monoclinic ordered Ge0.25Si0.75 (C2), (100) face, H-capped slab of thickness 6.8 Å by PBE => conduction band minimum below the vacuum level 3.76 eV
alpha-quartz germania, (0001) face, thickness t = 5.8 Å by rev-vdW-DF2 => conduction band minimum below the vacuum level 6.38 eV
cubic lithium oxide (Fm-3m), (111) face, thickness t = 16.0 Å by HSE06@PBE => conduction band minimum below the vacuum level 0.90 eV
tetragonal ordered Hf0.5Zr0.5O2 (I4_1/a), (110) face, thickness t = 5.3 Å by HSE06@PBE => conduction band minimum below the vacuum level 1.51 eV
germanium telluride, thin film exposing the (11-20) face, approximately 13 Å thick, with Cd on the outermost Ge sites by HSE06 => conduction band minimum below the vacuum level 4.08 eV
α-germanium selenide (Pnma), atomically thin sheet, 1 ML by PBE => conduction band minimum below the vacuum level 3.35 eV; vs observed: GeSe (Pnma): electron affinity 4.27 eV (ionisation energy less the band gap)
Ga4AlP5 (Imm2), (010) surface, 9.7 Å film by PBE => conduction band minimum below the vacuum level 4.44 eV
Bi1 Sb3 Se4 Te2, neutral point defect Vac_Se (site 1 of 4) in a sheet, 20-atom supercell by rev-vdW-DF2 => conduction band minimum below the vacuum level 4.74 eV
magnesium oxide, (001) face, thickness t = 6.3 Å by PBE+D2 => conduction band minimum below the vacuum level 1.72 eV; vs observed: MgO (Fm-3m): electron affinity 1 eV
monoclinic ordered Ge0.5Si0.5O2 (P2_1), (001) face, thickness t = 14.3 Å by PBE => conduction band minimum below the vacuum level 5.46 eV
rhombohedral As1 B2 Sb1 (R3m), (11-20) face, thickness t = 8.9 Å by LDA => conduction band minimum below the vacuum level 4.80 eV
trigonal Al1 B1 N2 (P3m1), (11-20) face, thickness t = 4.3 Å by WC => conduction band minimum below the vacuum level 3.09 eV
BiSc3Se2Te3S, sheet by LDA (remark: doubtful) => conduction band minimum below the vacuum level 5.28 eV
SnGeO4 (P21/c), (001) surface, 5.1 Å film by PBE => conduction band minimum below the vacuum level 6.31 eV
orthorhombic Al3 As1 P2 (Pmn2_1), (100) face, thickness t = 3.9 Å by HSE06@PBE => conduction band minimum below the vacuum level 3.42 eV
Pb2SSe (P4/mmm), (110) surface, 6.0 Å film by r2SCAN => conduction band minimum below the vacuum level 2.70 eV
orthorhombic O5 Ta1 V1 (Pmn2_1), (100) face, thickness t = 5.6 Å by r2SCAN => conduction band minimum below the vacuum level 4.75 eV
orthorhombic Al1 As3 Ga2 (Imm2), (100) face, thickness t = 10.2 Å by PBEsol+D3(BJ) => conduction band minimum below the vacuum level 4.32 eV
ZrHfC2 (R-3m), (10-10) surface, 3.8 Å film by r2SCAN => conduction band minimum below the vacuum level 3.10 eV
SnSSe (C2/m), sheet, 3 layers by PBE+D3 => conduction band minimum below the vacuum level 5.26 eV
wurtzite indium antimonide (P6_3mc), (10-10) face, thickness t = 4.0 Å by PBEsol+D3(BJ) => conduction band minimum below the vacuum level 3.65 eV; vs observed: InSb (phase not stated): electron affinity 4.59 eV (77 K)
orthorhombic ordered TlCl0.5I0.5 (Amm2), atomically thin sheet, 1 ML by rev-vdW-DF2 (remark: doubtful) => conduction band minimum below the vacuum level 2.93 eV
trigonal C1 In2 O1 (P3m1), (11-20) face, thickness t = 3.7 Å by PBE => conduction band minimum below the vacuum level 4.79 eV
WSeTe, neutral Te vacancy in a sheet, 36-atom cell by HSE06 (remark: doubtful) => conduction band minimum below the vacuum level 4.11 eV